Simulation summary

InB2N2P in P3m1 was studied in DFT-LDA, where its calculated band-gap energy equals 0.52 eV.
rock-salt magnesia was studied in GW (G0W0@PBE), where its calculated band-gap energy equals 7.20 eV. In the lab, it shows a band gap of 7.83 eV.
dolomite CaMgC2O6 (P = 9 GPa) was studied in HSE06@PBE, where its calculated band-gap energy equals 7.35 eV.
Within HSE06@PBE, SrZn2P2 in P-3m1 is found to have a calculated band-gap energy of 1.51 eV. As measured, SrZn2P2 (P-3m1) has an optical gap of 1.7 eV (an indirect gap, at an unstated temperature, from a diffuse-reflectance Tauc plot, on a powder).
CdMg2N2 in P-3m1 was studied in GGA-PBE, where its calculated band-gap energy equals 0.49 eV.
HgAl2S4 in I-4 was studied in HSE06@PBE, where its calculated band-gap energy equals 3.29 eV.
Within DFT-LDA, Hf2Ge in I4/mcm is found to have a calculated band-gap energy of 0.00 eV. In the lab, Hf2Ge (I4/mcm) shows a band gap of 0 eV (metallic, no gap).
Within HSE03, cuprite (dicopper oxide) (uniaxial [001] strain of +1%) is found to have a calculated band-gap energy of 1.81 eV. Experiment gives unstrained Cu2O (Pn-3m) a band gap of 2.0 eV (bulk).